Sc3IrGaAl2Ge2 (space group Amm2); PET-OMat-S (machine-learned potential); bulk modulus B: 102 GPa
InAl3N3As (space group R3m), -0.75% biaxial strain in the (0001) plane; MACE-MPA-0 (machine-learned potential); minimum optical phonon frequency ω_min at the Γ point (imaginary modes negative): 65.63 cm-1
LiI (space group P-3m1), +0.5% axial strain in the [1-100] direction; DD-r²SCANH; calculated minimum direct band gap: 6.679 eV [measured: unstrained LiI (Fm-3m): band gap = 6.0 eV]
Hg3Zn2SeTe4 (space group R3m); DFT-PBEsol (remark: without LO-TO splitting); top zone-centre optical mode: 186 cm-1
Lu3AlO (space group Pm-3m); hybrid DFT (HSE06); average DOS within approximately ±0.4 eV of the Fermi level: 0.589 states/eV per atom; maximum zone-centre vibrational frequency of the computational cell: 412.7 cm-1
Sr2CdCl6 (space group P-31m), pressure: 1.5 GPa; rev-vdW-DF2; minimum optical phonon frequency ω_min at the Γ point (imaginary modes negative): -55.05 cm-1
GaAl2N3 (space group P4/nmm), pressure: 20 GPa; DFT-PBEsol (remark: without LO-TO splitting); top zone-centre optical mode: 855 cm-1
Hf2PtS4Se2 (space group P3m1); HSE06+D3(BJ); calculated energy gap: 0.79 eV
MgZnO2 (space group Pmmn), +1% biaxial strain in the (100) plane; rigid-ion Morse (force field); atomic volume: 9.4 Å³ per atom
SrAs2Se4 (space group P1); optB88-vdW; ΔHf: -0.64 eV atom⁻¹
palmierite-type Ba3Nb2O8 (space group R-3m), -2% isotropic strain within the (10-10) plane; r²SCAN+rVV10; atomic volume: 16.8 Å³ per atom [measured: unstrained Ba3Nb2O8 (R-3m): volume = 17.29 Å³/atom (diffraction)]
LaPd2Pt2Ag (space group Imm2); DFT-PBEsol; atomic volume: 17.9 Å³ per atom
Zr2N2Se (space group P63/mmc), +1% biaxial strain in the (0001) plane, other dimensions held; DFT-PBEsol (remark: without LO-TO splitting); top zone-centre optical mode: 629 cm-1
Ti2Al3 (space group C2/m); MS-PBEl; atomic volume: 16.4 Å³ per atom
La3YO (space group Pm-3m); MACE-MPA-0 (machine-learned potential); atomic volume: 27.9 Å³ per atom
L12 VPd3; HISS (remark: not the ground state; doubtful); total magnetic moment per atom: 0.79 Bohr magnetons per atom
SnS (space group P3m1); hybrid DFT (HSE06); calculated minimum direct band gap: 1.831 eV [measured: SnS (alpha-SnS, orthorhombic Pnma): smallest direct gap = 1.3 eV (single crystal, 300 K, spectroscopic ellipsometry)]
In2Al2N3As (space group Pmm2); HSE03; atomic volume: 15.3 Å³ per atom
EuRhGa (space group P4/nmm); hybrid DFT (HSE06); total magnetic moment per atom: 2.35 Bohr magnetons per atom
Al4P3N (space group P-43m); AK13; electron effective mass: 0.35 m_0
In3Au4Zn (space group P4/mmm); GAM; atomic volume: 20.6 Å³ per atom
Sr2Si2AsP3 (space group C2); HISS; bulk modulus B: 60 GPa
CaMgAgAlS4 (space group I-4); DFT-PBEsol; electron effective mass: 0.25 m_0
LiAgPb2Br6 (space group R3); MACE-MPA-0 (machine-learned potential); elastic stiffness coefficient c44: 5.65 GPa; VRH Poisson's ratio: 0.381; speed of sound (longitudinal, polycrystalline): 2.311 km s⁻¹; aggregate shear-wave velocity VS: 1.014 km s⁻¹; Debye temperature (elastic): 107.4 K
AgMn2InTe4 (space group I-42m); DFT (r2SCAN); ΔHf: -0.49 eV atom⁻¹
CuGa3Sb2Se2 (space group P-4m2); DFT (r2SCAN); atomic volume: 25.3 Å³ per atom
PbGe5Si2 (space group P3m1); DFT-PBEsol; average DOS within approximately ±0.2 eV of the Fermi level: 0.139 states/eV per atom
MoPtAl2 (space group P4/mmm); DFT-PBEsol; ΔHf: -0.57 eV atom⁻¹
ScRhCuMg (space group F-43m); PET-OMAD-S (machine-learned potential); bulk modulus B: 108 GPa
LaCu2Al3 (space group P6/mmm); PET-OMAD-S (machine-learned potential); elastic stiffness coefficient c44: 59.26 GPa; VRH Poisson's ratio: 0.236; speed of sound (longitudinal, polycrystalline): 5.386 km s⁻¹; aggregate shear-wave velocity VS: 3.167 km s⁻¹; Debye temperature (elastic): 405.1 K
L12 MnNi3, +0.8% isotropic strain within the (001) plane; MEAM (force field); strain energy: 0.918 meV/atom; direction-averaged in-plane stress σip (positive for tension): 1.611 GPa
Sc3HfN4 (space group Cmmm); MS1; ΔHf: -2.01 eV atom⁻¹